DFT results

ordered MoS0.5Se1.5, 2D slab, strained +1.6% along both in-plane axes
functional: GLLB-SC
computed band gap: 1.8 eV

Al1 Cu1 Se4 Si1 (space group I-4), -3% equibiaxial strain in (001)
functional: B3LYP
computed band gap: 3.2 eV

3R β-CuCNS
functional: r²SCAN
computed band gap: 2.3 eV
experimental value: band gap 3.6 eV (beta, hexagonal (rhombohedral), powder, UV-visible absorption)

Co6 Ge6 Hf1 (space group P6/mmm), uniaxial strain ε = -2.4% along [1-100]
functional: GGA-PBE
computed band gap: 0.0 eV

ilmenite-type MnGeO3 (space group R-3)
functional: HSE
computed band gap: 3.5 eV

monoclinic ZrO2 (space group P21/c), +3% biaxial strain in the (001) plane, other dimensions held
functional: HSE06@PBE
computed band gap: 5.5 eV
experimental value: unstrained ZrO2 (P21/c): band gap 5.5 eV

wurtzite CdS
functional: HSE06+D3(BJ)
computed band gap: 2.3 eV
experimental value: band gap 2.5 eV (wurtzite, bulk)

B1 Li1 Zn3 (space group P6/mmm), P = 12 GPa
functional: GGA-PBE
computed band gap: 0.0 eV

O4 Si1 Zr1 (space group P-3m1)
functional: r²SCAN
computed band gap: 4.3 eV
experimental value: O4 Si1 Zr1 (phase not stated): band gap 6.5 eV

LaOF (space group F-43m)
functional: HSE06@PBE
computed band gap: 7.2 eV

C8 Si7 Zr1 (space group P3m1)
functional: HSE06@PBE
computed band gap: 1.4 eV

Cu2CoSnS4 (space group Fmm2), +3% uniaxial strain along [001]
functional: GGA-PBEsol
computed band gap: 0.0 eV

α-CsCl (space group Pm-3m)
functional: HSE
computed band gap: 6.7 eV
experimental value: band gap 8.3 eV

Cr2 P4 Ta1 W1 (space group Amm2), P = 9 GPa
functional: rev-vdW-DF2
computed band gap: 0.0 eV

ZnSnO2 (space group P4mm)
functional: r²SCAN
computed band gap: 1.8 eV

Ba2 Nb1 O6 Sc1 (space group P4/mmm)
functional: B3LYP
computed band gap: 2.1 eV

Cd1 S3 Se1 Zn3 (space group Pm), +1% equibiaxial strain in (001)
functional: HSE06@PBE
computed band gap: 2.7 eV

Hf1 S1 Se3 Sn1, 2D slab
functional: GGA-PBEsol
computed band gap: 0.0 eV

Ag1 As2 Ga1 Zn1 (space group P2/m)
functional: r²SCAN
computed band gap: 0.0 eV

Pt1 S4 Sn1, 2D slab
functional: GGA-PBE
computed band gap: 1.3 eV

Ag4InBi (space group P-6m2), at 8 GPa
functional: GGA-PBE
computed band gap: 0.0 eV

NbFeSb (space group F-43m)
functional: GW (G0W0@PBE)
computed band gap: 0.3 eV
experimental value: band gap 0.41 eV (room-temperature FTIR reflectance)

InPS3 (space group Immm)
functional: GW (G0W0@PBEsol)
computed band gap: 2.6 eV

As2 Ge2 Te5 (space group P-3m1)
functional: rev-vdW-DF2
remark: doubtful: the gap is so narrow that the bands may be crossed or inverted
computed band gap: 0.1 eV

KAgIn2Se4 (space group I-4), at 4 GPa
functional: HSEsol
remark: doubtful: the step to a band edge, which was taken from another method's bands, may not hold here
computed band gap: 0.3 eV

Ge5 S3 Se5 Sn3, 2D slab
functional: HSEsol
computed band gap: 1.2 eV

w-BN, uniaxial strain ε = -1.2% along [1-100]
functional: GW (G0W0@PBEsol)
computed band gap: 6.6 eV
experimental value: unstrained BN (hexagonal, P63/mmc): band gap 6.5 eV (approximate value)

C3 Mo2 Si1 Ti2 (space group P6_3/mmc), -2.4% equibiaxial strain in (0001)
functional: DFT-LDA
computed band gap: 0.0 eV

Ta2O5 (space group I4/mmm), at 10 GPa
functional: DFT-LDA
computed band gap: 1.7 eV
experimental value: Ta2O5 (Amm2) at ambient pressure: band gap 4.0 eV (powder, diffuse reflectance)

WMo3Te8 (space group Imm2), at 1.5 GPa
functional: HSEsol
computed band gap: 1.1 eV

Ca2Hf2SiCl5 (space group Immm), on the lattice of Sr2Hf2SiCl5
functional: GGA-PBE
computed band gap: 0.0 eV

C6 Hf1 Si5 (space group P3m1)
functional: HSE06@PBE
computed band gap: 1.9 eV